Computed values

According to DFT (PBEsol), ordered Mg₀.₃₇₅Cd₀.₆₂₅ in P3m1 has a lattice parameter along the a axis of 3.145 angstrom, a cell parameter along the c axis of 19.66 angstrom, a mass density of 6.260 g/cm3, an average nearest-neighbour interatomic distance of 3.033 angstrom, a shortest Cd–X distance (X in the first shell) of 3.026 angstrom and a longest Cd bond length in the first coordination shell of 3.145 angstrom. At the hybrid DFT (HSE06) level, rock-salt barium monotelluride in Fm-3m shows a theoretical minimum vertical band gap of 2.792 eV. At the DFT (PBEsol) level, Ni₃RuGeSi₃ in Pm shows a formation energy per atom of -0.5 eV per atom. As measured, Fe5B2P (I4/mcm) has a volume of 9.70 Å³/atom (diffraction). At the PET-OMat-S (machine-learned potential) level, Fe₅B₂P in I4/mcm shows a volume per atom of 9 Å³ per atom. At the DFT (PBE) level, Y2O3 in R-3c (-2.4% biaxial strain in the (11-20) plane) shows an elastic strain energy of 12.27 meV per atom and an average in-plane stress (σxx + σyy)/2 (tensile > 0) of -5.516 GPa. At the DFT (PBE) level, AlIn₅Li₆ in P3m1 (external pressure of 5 GPa) shows a ΔV/V0 of -10.15 %. At the GLLB-SC level, caesium silver bismuth chloride double perovskite in Fm-3m (-3.6% (111) biaxial strain) shows a direction-averaged hole mass mh (harmonic mean) of 0.455 m_0. According to GW (G0W0@PBE), NbBiLi₂O₆ in R3 (+1.5% uniaxial strain parallel to [0001]) has a theoretical minimum vertical band gap of 2.777 eV.